Q: What does r2SCAN+rVV10 give for BiAs (R3, rhombohedral) (spin-paired calculation)?
A: The E_f is 0.04 eV/atom.

Task: estimate the hybrid DFT (HSE06) result for perovskite NaCoF3.
Answer: net magnetization 0.00 μB/atom

Task: estimate the r2SCAN+rVV10 result for a Cs2PbSe2(11-1) slab (P2_1/c, monoclinic).
Answer: VBM depth below vacuum 3.23 eV

Task: estimate the HSEsol result for LiAs3O8 (P2_1/c, monoclinic).
Answer: net magnetization 0.00 μB/atom

Task: estimate the r2SCAN+rVV10 result for HfSb2 (C2/m, monoclinic).
Answer: E_f -0.36 eV/atom

Q: What does r2SCAN+rVV10 give for NaSnP (P6_3mc, hexagonal)?
A: The mean atomic volume is 25.1 Å^3/atom.

Task: estimate the DFT (r2SCAN) result for Mg2PdTe2 (I-42d, tetragonal).
Answer: net magnetization 0.00 μB/atom

Q: What does hybrid DFT (HSE06) give for CaNb4O11 (P6322)?
A: The calculated direct band gap is 4.32 eV.

Q: What does DFT (r2SCAN) give for T′-Nd2CuO4 (I4/mmm, tetragonal)?
A: The mean atomic volume is 13.7 Å^3/atom.
In the lab, it shows a volume of 13.57 Å³/atom (293 K, diffraction).

Task: estimate the DFT (r2SCAN) result for ordered NiGe0.5Si0.5 (Pmc2_1, orthorhombic).
Answer: mean atomic volume 12.6 Å^3/atom

Task: estimate the DFT (r2SCAN) result for an antiperovskite Ca3PbO(210) slab (Pm-3m, cubic).
Answer: specific surface energy 1.04 J m⁻²

Task: estimate the r2SCAN+rVV10 result for Cs2InGaTeS3 (Cm, monoclinic).
Answer: rigidity modulus 6 GPa and Young's modulus E 17 GPa